[DFT-PBEsol] rhombohedral Au2AgGa (R-3m, no. 166): density of states N(E) averaged over approximately E_F ± 0.2 eV = 0.305 states/eV per atom, average electron speed at the Fermi level = 9.570 10⁵ m/s, orientationally averaged unscreened plasma frequency = 7.783 eV, ħω_p,ab = 7.753 eV, unscreened plasma frequency along c = 7.842 eV, orientation-averaged ρλ product = 9.386 10⁻¹⁶ Ω m²
[vdW-DF-cx] MnGaGe (Fmmm) (remark: doubtful: the result may owe much to the strain of another method's geometry): net spin moment = 0.73 μB/atom [observed: MnGaGe (P4/nmm): saturation moment per atom 0.5533 μB (4.2 K, saturation magnetization)]
[PET-OMat-S (machine-learned potential)] rhombohedral Ga7NP3Sb3 (R3m, no. 160): E_f = -0.09 eV per atom
[PET-OMat-S (machine-learned potential)] LiIn2PS2 (I-4m2): compression modulus = 42 GPa
[DFT-PBEsol] monoclinic magnesium metastannate (C2/m, no. 12): E_f = -2.09 eV per atom
[MACE-MPA-0 (machine-learned potential)] monoclinic CdHg5Se2Te4 (Cm, no. 8) (remark: without LO-TO splitting): maximum zone-center phonon frequency (no LO-TO splitting) = 148 cm⁻¹
[DFT (LDA)] TiAgF6 (P-1) (remark: doubtful: it includes the strain energy of another functional's geometry): E_f = -2.67 eV per atom
[DFT-PBEsol] rhombohedral NaRb2TlCl6 (R-3, no. 148): relative permittivity ε_r (electronic contribution, averaged over directions) = 3.086, n_∞ (orientational average) = 1.757
[r2SCAN+D4] Zn3HgSe2STe (Pm) (remark: doubtful: it includes the strain energy of another functional's geometry): mixing energy relative to Hg4Se2STe and Zn4Se2STe in the Pm structure = 22.39 meV per atom
[DD-PBE0] trigonal Al3AsSb2 (P3m1, no. 156), 2 GPa: computed bandgap = 0.94 eV
[rev-vdW-DF2] rhombohedral SrTl2O2 (R-3m, no. 166): computed bandgap = 1.59 eV
[OFR2] tetragonal Ta5Ru (P4/mmm, no. 123): density of states N(E) averaged over approximately E_F ± 0.2 eV = 0.718 states/eV per atom
[PET-OMAD-S (machine-learned potential)] orthorhombic TaPt (Cmcm, no. 63), under biaxial strain of -3% in the (010) plane (remark: without LO-TO splitting): maximum zone-center phonon frequency (no LO-TO splitting) = 217 cm⁻¹
[vdW-DF-C09] rhombohedral AlGaN2 (R3m, no. 160), under biaxial strain of -0.8% in the (0001) plane: computed lowest direct band-gap energy E_dir = 2.595 eV
[DFT-r2SCAN] Co4Pt (Immm): lowest Γ-point phonon frequency excluding acoustic modes (imaginary reported as negative) = 102.2 cm⁻¹
[Stillinger-Weber (force field)] orthorhombic CdZn3S4 (Amm2, no. 38): average volume per atom = 21.1 Å^3/atom
[DFT-r2SCAN] orthorhombic Rb2Al2SiGe (Amm2, no. 38) (remark: doubtful: two programs disagree under PBEsol): average volume per atom = 30.7 Å^3/atom
[HSE12s+SOC] monoclinic Pb4Zn2S3Se3 (C2/m, no. 12), using the Pb4Sn2S3Se3 cell parameters: computed bandgap = 0.80 eV
[DFT-r2SCAN] Sc2HfIn3 (P4/mmm) (remark: doubtful: the cells may be in different spin or electronic states, so their differences needn't come from the stated change): c-axis lattice parameter = 13.09 angstrom
[HSE06+D3(BJ)] F (Fmmm), at 2 GPa: computed lowest direct band-gap energy E_dir = 5.933 eV
[DFT-HSE06] tetragonal cesium tetrabromopalladate(II) (I4/mmm, no. 139): computed bandgap = 2.97 eV
[BEEF-vdW] trigonal CaAu2AgZn2 (P-3m1, no. 164): lowest Γ-point phonon frequency excluding acoustic modes (imaginary reported as negative) = 56.31 cm⁻¹
[GW (G₀W₀@r2SCAN)] Sn2Ge2SSe3 (Pm): computed bandgap = 1.14 eV
[DFT-PBEsol] AlBN2 (R3m), at 6 GPa: lowest Γ-point phonon frequency excluding acoustic modes (imaginary reported as negative) = 299.9 cm⁻¹, directionally averaged lattice thermal conductivity κ_L at 300 K = 48.38 W/m-K, lattice contribution to the thermal conductivity normal to the c axis at 300 K = 45.46 W/m-K, Tr(κ_L)/3 at 300 K with zero isotopic mass variance = 49.17 W/m-K
[DFT-PBEsol] M'-LuTaO4 (P2/c), -2.4% biaxial strain in the (100) plane: ΔE vs. the undeformed cell = 12.35 meV per atom, average in-plane normal stress (+ tensile, − compressive) = -7.281 GPa
[DFT-r2SCAN] rhombohedral B5Bi2As2Sb (R3m, no. 160), under biaxial strain of +2% in the (0001) plane: lattice constant a = 3.726 angstrom, c-axis lattice parameter = 44.65 angstrom, mass density = 6.902 g/cm3, average nearest-neighbor distance = 2.186 angstrom, shortest bond length from Sb to its first coordination sphere = 2.251 angstrom, d_max from Sb to its first coordination shell = 2.281 angstrom
[PET-OMat-S (machine-learned potential)] orthorhombic Sr2Ru4Si2AsP (Amm2, no. 38): E_f = -0.73 eV per atom
[r2SCAN+D3(BJ)] rhombohedral GaAl3N4 (R3m, no. 160): static k value = 8.3
[DFT-r2SCAN] FeB-type TiSi (Pnma), +1.6% biaxial strain in the (100) plane, other dimensions held (remark: without LO-TO splitting): maximum zone-center phonon frequency (no LO-TO splitting) = 438 cm⁻¹
[mBEEF] orthorhombic HfZrAu2Al2 (Amm2, no. 38) (remark: doubtful: the cells may differ in a second way, such as a distortion that only some of them made, so their differences needn't come from the stated change): density of states N(E) averaged over approximately E_F ± 0.4 eV = 0.311 states/eV per atom
[MS2] orthorhombic TaPtAl2 (Cmmm, no. 65): density of states N(E) averaged over approximately E_F ± 0.4 eV = 0.447 states/eV per atom
[HSE06+D3(BJ)] monoclinic Sc3Br2ClI6 (Cm, no. 8): computed bandgap = 3.36 eV